Computed values

BN (P-6m2) (+2% biaxial strain in the (0001) plane, other dimensions held) was studied in r2SCAN+rVV10, where its computed band gap equals 4.8 eV. When unstrained BN (P-6m2) is measured, the optical gap is 6.04 eV (deep-UV cryogenic micro-photoluminescence of the exciton).
orthorhombic ordered Ta0.125Nb0.875N (Fmm2) was studied in PET-OMat-S (machine-learned potential), where its volume equals 11 Å³/atom.
tetragonal Fe5B2Sn (I4/mcm) was studied in GGA-PBE, where its mass per unit volume equals 7.527 g cm⁻³, its mean nearest-neighbour (NN) spacing equals 2.130 Å, its unit-cell edge length a equals 5.511 Å, its cell length c equals 12.19 Å and its average of the 10 shortest interatomic distances from the Sn site equals 2.721 Å.
rhombohedral Mn3ZnMgLiO8 (R3m) (-2.25% isotropic strain within the (0001) plane) was studied in GGA-PBEsol, where its volume equals 9 Å³/atom.